Simulation summary

## Ir1 Na1 S1 Se1 (R3m)
LDA results
energy of formation: -0.69 eV/atom

## Er2 In3 La1 (P4/mmm)
PBEsol results
net moment: 0.83 μB/atom

## K1 Na3 O2 (P-4m2)
PET-OMat-S (machine-learned potential) results
remark: without LO-TO splitting
top optical phonon: 319 cm-1

## B1 Ga1 N1 P1 (P3m1), -4.5% (10-10) biaxial strain, out-of-plane dimension fixed
TASK results
theoretical band gap: 1.05 eV

## Al3 Ga1 S1 Se2 Te1 (Pm)
rev-vdW-DF2 results
hole mass (harmonic mean over directions): 0.452 m_e

## InSn2Te3 (P-3m1)
LDA results
density of states within about 0.2 eV of the Fermi level: 0.410 states/eV per atom

## Mo1 Ni1 (Pmma), lattice fixed to that of MoIr
MS1 results
density of states within about 0.2 eV of the Fermi level: 0.968 states/eV per atom
mean Fermi velocity: 2.969 10⁵ m/s

## SbP3 (R3)
PBEsol results
volume: 21.5 Å³/atom

## Ge1 Si3 Sn4 (R3m)
HSE06 results
lowest optical phonon at the zone centre (negative if imaginary): 31.33 cm⁻¹

## Cd1 Mg1 S1 Se1 (Pmm2), (001)-plane biaxial strain: -0.75%
HSE06 results
lowest optical phonon at the zone centre (negative if imaginary): 37.08 cm⁻¹

## Sc4PSe3 (Pm-3m), -1% biaxial strain in the (111) plane
r2SCAN results
remark: without LO-TO splitting
top optical phonon: 291 cm-1

## Pb1 Si5 (C2/m), (001)-plane biaxial strain: +1.2%
r2SCAN results
remark: without LO-TO splitting
top optical phonon: 492 cm-1

## Cu2SiSe2Te (Imm2)
r2SCAN results
lowest optical phonon at the zone centre (negative if imaginary): 55.30 cm⁻¹
mean lattice thermal conductivity at 300 K: 6.169 W/(m K)
mean lattice thermal conductivity at 300 K with a single isotope of each element: 6.273 W/(m K)

## α-Ga2O3
PET-OMAD-S (machine-learned potential) results
bulk modulus: 211 GPa
experiment: bulk modulus 220 GPa (powder, synchrotron X-ray diffraction in a diamond-anvil cell)

## Ge1 O8 Si1 Zr2 (I-4m2)
r2SCAN results
lowest optical phonon at the zone centre (negative if imaginary): 122.6 cm⁻¹

## N4 Nb1 Ta3 (Pmm2)
GAM results
density of states within about 0.2 eV of the Fermi level: 0.038 states/eV per atom

## CsKGaCl5 (Imm2)
r2SCAN results
remark: doubtful
hole mass (harmonic mean over directions): 2.440 m_e

## As5 Mn2 P3 (P1)
r2SCAN results
remark: doubtful: the gap is so narrow that the bands may be inverted
mean electron mass: 0.97 m_e

## Pt1 Se8 Zr3 (P-3m1), at a pressure of 6 GPa
rVV10 results
lowest optical phonon at the zone centre (negative if imaginary): 29.30 cm⁻¹

## O7 Sr2 Ta2 (C2/m)
PBEsol results
hole mass (harmonic mean over directions): 1.661 m_e
shear modulus (Hill average): 25.70 GPa
Young's modulus (Hill average): 70.33 GPa
highest zone-centre vibration of the computed cell: 873.9 cm⁻¹
Poisson's ratio (Hill average): 0.368
longitudinal speed of sound in a polycrystal: 4.703 km/s

## Cd5Hg3S8 (P3m1)
PBEsol results
remark: without LO-TO splitting
top optical phonon: 292 cm-1

## Ag2CuVTe4 (P-42m)
LDA results
energy of formation: -0.14 eV/atom

## Cd4SSe2Te (P-4m2)
PBEsol results
hole mass (harmonic mean over directions): 0.143 m_e
shear modulus (Hill average): 15.09 GPa
Young's modulus (Hill average): 41.23 GPa
elastic constant C11: 77.84 GPa
elastic constant C12: 32.35 GPa

## Ni4Sn5Ge3 (P-43m), +2.4% uniaxial strain along [001]
HSE06 results
remark: doubtful
density of states within about 0.4 eV of the Fermi level: 0.285 states/eV per atom